Simulation summary

| Formula | Symmetry | System | Functional | Remark | Result | measured |
|---|---|---|---|---|---|---|
| BeZn2Te3 | P3m1 | - | PBEsol | - | calculated lowest direct bandgap 1.751 eV | - |
| Cu2CdSiSe4 | Pmn21 | +3% uniaxial strain along [010], other dimensions held | HSE06 | - | ⟨dNN⟩ 2.386 Å; shortest bond length from Se to its first coordination sphere 2.305 Å; d_max from Se to its first coordination shell 2.704 Å | - |
| RhMnTiGe | F-43m | (001)-plane biaxial strain: +1.6% | HSE06 | without LO-TO splitting | highest optical phonon frequency at Γ 287 cm⁻¹ | - |
| Y3NiCu2Al3 | P-62m | - | vdW-DF-cx | - | DOS near EF (about ±0.2 eV) 0.792 states/eV per atom | - |
| RuSc4 | I4/m | - | r2SCAN | - | DOS near EF (about ±0.2 eV) 1.014 states/eV per atom | - |
| Mg4SrK | F-43m | - | MACE-MPA-0 (machine-learned potential) | without LO-TO splitting | highest optical phonon frequency at Γ 202 cm⁻¹ | - |
| GaBP2 | P3m1 | - | HSE06 | without LO-TO splitting | highest optical phonon frequency at Γ 759 cm⁻¹ | - |
| Tl2TeCl2Br4 | I4/m | - | PET-OMat-S (machine-learned potential) | - | ΔEf -0.86 eV/atom | - |
| GaHf2C | R-3m | - | r2SCAN | - | crystal density 11.29 g/cm³; ⟨dNN⟩ 2.429 Å; unit-cell edge length a 3.277 Å; cell length c 20.80 Å; min. NN distance for Ga 2.914 Å | - |
| Pt6ZnSb | Fm-3m | - | r2SCAN | - | lowest optical phonon frequency at Γ (imaginary shown as negative) -40.99 cm⁻¹ | - |
| BiCa4SeSI | I-4m2 | - | HISS+SOC | - | B0 40 GPa | - |
| TaNdSbO | P4/nmm | - | PBEsol | - | crystal density 9.873 g/cm³; ⟨dNN⟩ 2.569 Å; unit-cell edge length a 4.005 Å; cell length c 9.708 Å; ⟨dNN⟩ (Nd site, 4-fold coordination) 2.303 Å | - |
| MoHfS3Te | P3m1 | at 3 gigapascals | PBEsol+DMFT | - | largest screened d-shell local moment in the paramagnetic phase 0.091 Bohr magnetons; largest instantaneous d-shell magnetic moment 1.743 Bohr magnetons; QP mass enhancement 1.019 | - |
| CdCs2GeCl6 | Fm-3m | - | r2SCAN | without LO-TO splitting | highest optical phonon frequency at Γ 269 cm⁻¹ | - |
| AlBiCu2OSe3 | P1 | - | LDA | - | average volume per atom 19.6 Å^3/atom | - |
| YGa | Cmcm | - | r²SCAN+SOC | - | average volume per atom 23.9 Å^3/atom | volume 23.79 Å³/atom (diffraction) |